Simulation summary

[MS2] TaPd3 intermetallic [Pmmn]: mean density of states in a window of roughly ±0.4 eV centred on E_F = 0.519 states/eV per atom
[MS1] Zr2Mn2GaGeC2 [P3m1], (2,2) superlattice (remark: doubtful: it includes the strain energy of another functional's geometry): heat of formation = -0.36 eV per atom
[WC] Cs6TeSe5 [P31m] (remark: doubtful): electron band mass = 0.43 m_0
[DFT-PBEsol] Ag2O3 [Fdd2]: atomic volume = 12.3 Å^3/atom; vs expt.: volume = 12.36 Å³/atom (diffraction)
[DFT-r2SCAN] Au2Zn3Cu3 intermetallic [Pmmn], (2,2) superlattice: mean density of states in a window of roughly ±0.4 eV centred on E_F = 0.276 states/eV per atom
[DFT-HSE06] francium platinum hydride Fr2PtH2 [I4/mmm]: heat of formation = -0.30 eV per atom
[DFT-r2SCAN] Pt5Ru [Cmmm]: mean density of states in a window of roughly ±0.4 eV centred on E_F = 1.409 states/eV per atom
[DFT-PBEsol] manganese boride MnB2 [P6/mmm] (remark: not the ground state): mean density of states in a window of roughly ±0.4 eV centred on E_F = 0.357 states/eV per atom, spin polarization ratio near the Fermi energy = -4.53 %, largest local spin magnetic moment μ_spin = 1.707 μ_B, E_MAE (easy axis > 0) = -0.107 meV atom⁻¹, K_u = -2.346 MJ/m³, orbital contribution to the magnetic moment of the most magnetic element = 0.001 μ_B; vs expt.: ordered moment = 2.6 μB (powder, for Mn, neutron diffraction)